In the lab, CdS (P63mc) shows an ionisation energy of 7.26 eV (photoemission). the (112̄0) wurtzite CdS surface (space group P6₃mc, hexagonal) (10.3 Å thick film) was studied in HSE06@PBE, where its IP equals 6.72 eV.
The (110) surface of TiMoSi4 (space group F222) (4.1 Å film) was studied in PBEsol, where its density of states within about 0.2 eV of the Fermi energy equals 0.487 states/eV per atom.
CrNbS₂Se₂ (space group P2/m, monoclinic) was studied in rev-vdW-DF2, where its volume equals 19.5 Å3/atom.
Within PBE+D3(BJ), La₂CdSi (space group Amm2, orthorhombic) is found to have a density of states within about 0.2 eV of the Fermi energy of 1.079 states/eV per atom and an average v_F of 2.000 10⁵ m/s.
Within PBEsol+D3(BJ), Cd₂TeS (space group P4̄m2, tetragonal) (remark: doubtful: it includes the strain energy of another functional's geometry) is found to have an excess enthalpy over a mechanical mixture of F4̄3m CdS and F4̄3m CdTe of 36.70 meV/atom.
Within revPBE, a neutral Ge vacancy defect (Vac_Ge) (site 2 of 3) in Ge₃Si₅ (space group P3m1, trigonal) (supercell of 32 atoms, under silicon-rich conditions) (remark: doubtful: it includes the strain energy of another functional's geometry) is found to have an E_f of 3.02 eV.
A (110)-cut slab of GeNiSi (roughly 8 Å in thickness, outermost Si sites occupied by Ti) was studied in AM05, where its work function Φ equals 3.82 eV.
Within PBE, neutral As on the Co site (As_Co) in skutterudite CoAs₃ (32 atoms/cell) is found to have a calculated E_LUMO − E_HOMO of 0.000 eV.
Within SevenNet-l3i5 (machine-learned potential), the (010) surface of LaCu2InO4 (space group C2/m) (7.3 Å film) is found to have an E_surf of 0.56 J/m².
Within r2SCAN, HfSiC₂ (space group R3m, rhombohedral) is found to have an a-axis length of 3.299 angstrom, a unit cell dimension c of 16.68 angstrom, a ρ_calc of 7.309 g/cm³, a ⟨d_NN⟩ of 1.965 angstrom and a smallest interatomic separation of 1.886 angstrom.
A two-dimensional crystal of TaSnSe₄ (space group P2/m, monoclinic) (1-layer slab) was studied in PET-OMAD-S (machine-learned potential) (remark: doubtful: it includes the strain energy of another functional's geometry), where its E_form equals -0.53 eV/atom.
Sr replacing Rb (Sr_Rb) (site 1 of 2) in Rb₂SBr₃I₃ (space group R3m, rhombohedral) (25% Sr substitution) was studied in r2SCAN (remark: doubtful), where its net magnetic moment of the simulation cell (spin only) equals 0.026 Bohr magnetons and its maximum local spin moment equals 0.008 Bohr magnetons.
Within PBE, the (010) TaNbW₂O₈ surface (space group Cmmm, orthorhombic) (10.4 Å thick film) (remark: doubtful: it includes the strain energy of another functional's geometry) is found to have an E_surf of 1.34 J/m².
Measurements on bulk PbS (Fm-3m) find a band gap of 0.41 eV (bulk). Within PBEsol, the (110) rocksalt PbS surface (8.3 Å thick film) is found to have a calculated band gap of 1.23 eV.
the (001) rocksalt HfC surface (space group Fm3̄m, cubic) (4.6 Å thick film) was studied in PBEsol, where its calculated band gap equals 0.00 eV.
Mg2CdZn3O6 (space group R3) was studied in PBE (remark: doubtful), where its harmonic average of the effective mass of holes over crystal directions equals 0.661 m₀.
Within BLYP, BaCaSr2Zr4O12 (space group Imm2) (remark: doubtful: it includes the strain energy of another functional's geometry) is found to have an excess enthalpy over a mechanical mixture of Amm2 BaSrZr₂O₆ and Amm2 CaSrZr₂O₆ of 3.340 meV/atom.
Within PBEsol, Ti replacing Hf (Ti_Hf) in HfVO₄ (space group Cmmm, orthorhombic) (1/4 substitution) is found to have a density of states within about 0.4 eV of the Fermi energy of 0.422 states/eV per atom, a DOS spin polarization near E_F of 98.15 %, a net magnetic moment of the simulation cell (spin only) of 4 Bohr magnetons and a maximum local spin moment of 0.822 Bohr magnetons.
Neutral Al on the Ga site (Al_Ga) (site 1 of 6) in Ga₆AlAs₇ (space group Cm, monoclinic) (42 atoms per supercell, pure elements as reference) was studied in rSCAN (remark: doubtful: it includes the strain energy of another functional's geometry), where its E_f equals -0.35 eV.
Within PBE, a neutral Ga vacancy defect (Vac_Ga) in GaAlN₂ (space group P3m1, trigonal) (36 atoms/cell) (remark: doubtful: the moment doesn't fit the electron count, so bands are partly filled on this k-mesh) is found to have a net magnetic moment of the simulation cell (spin only) of 2.154 Bohr magnetons and a maximum local spin moment of 0.411 Bohr magnetons.
As replacing Se (As_Se) (site 4 of 4) in a sheet of GeSb₂Se₄ (1/16 substitution) was studied in vdW-DF-C09 (remark: doubtful), where its net magnetic moment of the simulation cell (spin only) equals 0.274 Bohr magnetons and its maximum local spin moment equals 0.039 Bohr magnetons.
Ta₂CSe (space group Imm2, orthorhombic) was studied in PBEsol, where its v_t (polycrystal) equals 3.358 km s⁻¹ and its Debye temperature from elastic wave velocities equals 457.7 K.
Within SevenNet-l3i5 (machine-learned potential), In substituting for Al (site 3 of 4) in Al4P3As (space group R3m) (1 in 16) is found to have a substitution energy of 0.88 eV.
Within LDA, a neutral O vacancy defect (Vac_O) (site 3 of 5) in BiSbAs₂O₁₀ (space group P1̄, triclinic) (28 atoms per supercell, pure elements as reference) (remark: doubtful: it includes the strain energy of another functional's geometry) is found to have an E_f of 1.10 eV.
Within rigid-ion Morse (force field), Li₂ZnGeO₄ (space group C2/m, monoclinic) is found to have a frequency of the lowest Γ-point optical mode (negative values denote imaginary frequencies) of 176.7 cm-1.
The (001) surface of TiSe (space group Pnma) (6.3 Å film) was studied in PBE, where its density of states within about 0.2 eV of the Fermi energy equals 0.964 states/eV per atom.
The (100) surface of Ga3As2Sb (space group I-4m2) (8.2 Å film) was studied in PBE+D3(BJ) (remark: doubtful: it includes the strain energy of another functional's geometry), where its E_surf equals 0.73 J/m².
Within r2SCAN, a two-dimensional crystal of In₂AsBi (remark: doubtful) is found to have a work function Φ of 4.29 eV.
Within r2SCAN, a neutral Ge vacancy defect (Vac_Ge) in Mg₂SnGeO₆ (space group R3, rhombohedral) (40 atoms/cell) is found to have a net magnetic moment of the simulation cell (spin only) of 4 Bohr magnetons and a maximum local spin moment of 0.546 Bohr magnetons.
Within PBE+D3(BJ), a two-dimensional crystal of ScSb₃Se₂Te₄ (space group Pm, monoclinic) (1-layer slab) is found to have a ⟨d_NN⟩ of 2.831 angstrom, a thickness between the outermost atoms of 7.060 angstrom, an a-axis length of 4.088 angstrom and a unit cell dimension b of 7.187 angstrom.
the (010) GaAlSb₂ surface (space group Cm, monoclinic) (5.6 Å thick film) was studied in r2SCAN (remark: doubtful: it includes the strain energy of another functional's geometry), where its E_surf equals 0.22 J/m².
Within r2SCAN, the (100) Ta₂Nb₃WC₆ surface (space group C2/m, monoclinic) (14.1 Å thick film) is found to have a work function Φ of 3.99 eV.